MgGeN2 (R3m, #160) ((0001) in-plane biaxial strain of +1.5%, no out-of-plane cell relaxation) was studied in PET-OMat-S (machine-learned potential), where its frequency of the lowest Γ-point optical mode (negative values denote imaginary frequencies) equals 157.9 cm^-1.
Within MACE-MPA-0 (machine-learned potential), SrPbHfTiO6 (Pmmm, #47) is found to have a frequency of the lowest Γ-point optical mode (negative values denote imaginary frequencies) of -240.9 cm^-1.
Within r2SCAN meta-GGA, Co2OS (P-6m2, #187) (at p = 10 GPa) is found to have a frequency of the lowest Γ-point optical mode (negative values denote imaginary frequencies) of 161.5 cm^-1.
Experimentally, SrFBr (P4/nmm) has a refractive index of 1.728 (powder, at 589 nm, in the basal plane, grain immersion in white light). matlockite-type SrFBr (P4/nmm, #129) was studied in DFT (PBE), where its frequency of the lowest Γ-point optical mode (negative values denote imaginary frequencies) equals 84.26 cm^-1, its average ε∞ equals 3.169, its directionally averaged long-wavelength refractive index equals 1.780 and its linear birefringence (e-ray index minus o-ray index) equals -0.042.
D022 TiAl3 (I4/mmm) was studied in r2SCAN meta-GGA, where its frequency of the lowest Γ-point optical mode (negative values denote imaginary frequencies) equals 206.2 cm^-1.
K2PtBr6 (Fm-3m) (at 2 GPa) was studied in DFT-LDA, where its frequency of the lowest Γ-point optical mode (negative values denote imaginary frequencies) equals -41.85 cm^-1.
Within DFT (PBEsol), ordered GaP0.5As0.5 (R3m, #160) is found to have a frequency of the lowest Γ-point optical mode (negative values denote imaginary frequencies) of 52.40 cm^-1.
PbZrO3 (P4mm, #99) ((001) plane strained biaxially by +2%) was studied in PET-MAD-S 1.6 (machine-learned potential), where its frequency of the lowest Γ-point optical mode (negative values denote imaginary frequencies) equals -76.55 cm^-1.